Simulation summary

RPBE+D3 predicts that the (100) surface of rutile SnO2 (space group P42/mnm) (9.7 Å film) has a surface energy of 1.23 J/m². DFT-PBE predicts that the (110) facet of zinc-blende AlSb (6.6 Å film) has an ionization potential of 4.89 eV. In experiments on the (110) surface of AlSb (F-43m), the ionisation energy is 5.22 eV ((110) face). DFT-PBEsol predicts that the (100) facet of Ni6 Se2 Si1 (space group I4mm) (5.3 Å film) has a density of states within about 0.2 eV of the Fermi level of 0.917 states/eV per atom. PBE+D3(BJ) gives Ag1 Li3 (space group Fm-3m) a density of states within about 0.4 eV of the Fermi level of 0.366 states/eV per atom. PBE+D3(BJ) predicts that a sheet of In2TeSe (space group Cm) (2 layers) has a cleavage energy of 0.31 J/m². DFT-PBE predicts that wolframite-type ScNbO4 has a mean distance from Nb to its 6 nearest neighbours of 2.020 Å. DFT-PBE gives a neutral N vacancy (site 6 of 6) in La3Sc2InN6 (space group P3m1) (36-atom cell) a theoretical gap between filled and empty levels of 0.000 eV. DFT-PBEsol gives a neutral Ga vacancy in ScGaAl2O6 (space group R3) (40-atom cell, from the pure elements) a formation energy of 8.82 eV. DFT-PBEsol gives MnFeNi6 (space group P4/mmm) (under -2% of biaxial strain in the (001) plane) a lattice constant a of 3.429 Å and a lattice constant c of 7.159 Å. SevenNet-0 (machine-learned potential) gives NaLiZn3Te4 (space group P-43m) a formation energy of -0.58 eV per atom. PBE+D3(BJ) predicts that a free-standing 2D crystal of Ge1 S1 Se1 (space group P3m1) (1 layer) has a cleavage energy of 0.37 J/m². rSCAN gives the (110) facet of H2 K1 Na1 (space group P4/mmm) (12.8 Å film) (remark: doubtful: it includes the strain energy of another functional's geometry) a surface energy of 0.10 J/m². rVV10 gives the (101) facet of stishovite (SiO2) (4.5 Å film) (remark: doubtful: it includes the strain energy of another functional's geometry) a surface energy of 1.09 J/m². In experiments on SiO2 (amorphous), the mean surface energy is 0.259 J/m² (296 K, surface enthalpy, dried precipitated silica gel, heat of solution calorimetry). PBE+D3(BJ) predicts that CaCu2O3 (space group Pmmn) has a density of states within about 0.4 eV of the Fermi level of 0.291 states/eV per atom. DFT-PBEsol predicts that the (010) facet of P2 W1 (space group Cmc21) (11.1 Å film) has a surface energy of 1.71 J/m². AM05 gives C1 Si5 (space group P-6m2) a density of states within about 0.4 eV of the Fermi level of 0.145 states/eV per atom. DFT-PBE gives the (111) facet of fcc Ni (17.8 Å film) (remark: doubtful) a net magnetic moment of 0.59 μB per atom. DFT-PBE predicts that the (100) facet of Al5 As1 P4 (space group I-4) (13.2 Å film) has an electron affinity of 4.58 eV. r2SCAN+D3(BJ)-ATM gives KNaY4Cu2S8 (space group Amm2) a formation energy of -1.98 eV per atom. DFT-PBE predicts that the (11-20) facet of Al1 In1 O4 Zn1 (space group R3m) (8.2 Å film) has an ionization potential of 6.05 eV. DFT (LDA) predicts that Be substituting for Zn (next to 1 S and 3 Te) in Cd3Zn2S4Te (space group Cm) (1 in 6) has a lattice constant a of 6.943 Å, a lattice constant b of 4.008 Å, a lattice constant c of 16.56 Å, a mean distance from the doped site to its 4 nearest neighbours of 2.308 Å and a change in volume per atom of -1.609 %. DFT-PBEsol predicts that P replacing S (P_S) in β-NaS (space group P63/mmc) (under +1% of biaxial strain in the (0001) plane, 1 in 16) has a net spin moment of the cell of 1 μB and a largest spin moment on one atom of 0.242 μB. DFT-PBE gives the (11-20) facet of Al2 N1 P1 (space group R3m) (7.0 Å film) a mean distance to the nearest neighbour of 1.984 Å, a distance between the film's outermost nuclei of 6.354 Å and a shortest distance between two atoms of 1.833 Å. DFT-PBE predicts that the (010) facet of Ni1 Pt5 Si3 (space group Amm2) (11.3 Å film) (remark: doubtful: it includes the strain energy of another functional's geometry) has a surface energy of 1.41 J/m². DFT-PBE predicts that the (11-20) facet of Co1 O2 Pt1 (space group R-3m) (7.1 Å film) has a surface energy of 1.52 J/m². DFT-PBE predicts that a free-standing 2D crystal of Cd1 P1 Te3 (space group R-3) (2 layers) has an electron affinity of 4.35 eV. PBE+D3(BJ) gives a free-standing 2D crystal of Br2 Ca2 Cu1 O2 (space group I4/mmm) (3 layers) (remark: doubtful) a mean spacing of the layers of 8.531 Å. MACE-MPA-0 (machine-learned potential) predicts that Co1 Ge2 Pt4 Ru2 Si2 (space group P3m1) has a formation energy of -0.24 eV per atom. DFT-PBEsol gives Al1 As1 Ga1 P1 (space group Pm) a shear modulus (Hill average) of 44.97 GPa, a Young's modulus (Hill average) of 113.2 GPa, an energy of mixing from Al2PAs and Ga2PAs in the Pmn21 structure of 4.083 meV/atom, a Poisson's ratio (Hill average) of 0.258, a Vickers hardness (empirical estimate) of 6.790 GPa and a longitudinal speed of sound in a polycrystal of 5.937 km/s. r2SCAN+D3(BJ)-ATM gives vanadium replacing Hf (next to 4 S and 2 Se) in Hf3 S5 Se3 Zr1 (space group Cm) (1 in 6) a substitution energy of 2.87 eV. DFT-r2SCAN gives the (010) facet of Al2 Ga1 In1 P4 (space group Cm) (5.9 Å film) an ionization potential of 5.72 eV. DFT-PBE predicts that a neutral Ag monovacancy (V_Ag) in Ag1 Al2 Pd1 (space group Fm-3m) (32-atom cell, from the pure elements) (remark: doubtful) has a formation energy of -0.11 eV.